DFT results

compound & symmetry & case & theory & remark & result & expt. \\
\hline
NbSe$_{2}$Cl$_{2}$ & #2 & (0 0 1) facet & HSE06, with the vacuum from r2SCAN+rVV10 & - & ionisation potential at the HSE06 level 5.61 eV; electron affinity χ of the lowest-energy surface calculated with HSE06 3.81 eV & - \\
B19 MoPt & - & (1 0 1) facet & PBE & - & work function φ 4.37 eV & - \\
tetragonal Sn2Ni2Nd & P4/nmm & (0 0 1) facet & RPBE & - & DFT-RPBE adsorption energy E$_{ads}$ of H -0.04 eV; DFT-RPBE CH$_{3}$ adsorption energy 0.75 eV; DFT-RPBE adsorption energy of atomic hydrogen minus that of CH$_{3}$ -0.79 eV & - \\
InSe: monolayer InSe with 1 Au and 2 O added, and 1 Se removed, structure 43001a & - & - & r2SCAN & - & energy referenced to the starting point -3.75 eV & - \\
anhydrous lithium hydroxide (LiOH) & #129 & - & r2SCAN & - & crystallographic density D$_{x}$ 1.50 g/cm3; formation energy with respect to competing phases -74 meV atom⁻¹ & density 1.45 g/cm³ (tetragonal) \\
Ti$_{5}$Sn$_{3}$C$_{3}$ & #156 & - & r2SCAN & - & volume 15.3 A^3/atom & - \\
Rb$_{2}$Sn$_{2}$O$_{3}$ & #199 & - & r2SCAN & - & crystallographic density D$_{x}$ 4.66 g/cm3; formation energy with respect to competing phases -62 meV atom⁻¹; cohesive energy per atom 3.93 eV per atom & - \\
LiSc$_{2}$Ru & #225 & (1 1 0) facet & r2SCAN+rVV10 & - & surface energy γ 1.65 J m-2 & - \\
Rh/GaP(110) interface with an interlayer of 2 atomic layers of Si & - & - & our DFT code (r2SCAN) & - & n-type Schottky barrier height 1.48 eV & - \\
RhTeI & #12 & - & r2SCAN+rVV10 & - & volume 27.9 A^3/atom & - \\
nickel monohydride (NiH) & #225 & (1 1 1) facet, nonmagnetic calculation & r2SCAN+rVV10 & - & work function φ 5.30 eV & - \\
GaSe, doped with 10^17.1 cm⁻³ Cd, grown at 700 °C with anion share 1 & - & - & VASP (PBEsol with hybrid band edges) & in holes, at the solubility limit & log10 doping limit (cm⁻³) 16.30 & - \\
WSe2 & P-62c & - & optB86b-vdW & - & volume 21.5 A^3/atom & WSe2 (P63/mmc): volume 20.26 Å³/atom (diffraction) \\
ScAu$_{2}$Ga & #225 & - & r2SCAN & - & formation enthalpy -0.63 eV per atom & - \\
CsTaNbS$_{4}$ & #35 & (0 1 0) facet & r2SCAN & - & surface energy γ 0.32 J m-2 & - \\
Si:Ga ([Ga] = 10^20 cm⁻³) grown at 650 °C & - & - & our DFT code (r2SCAN) & an upper limit & log10 of the compensating charge density in cm⁻³ 12 & - \\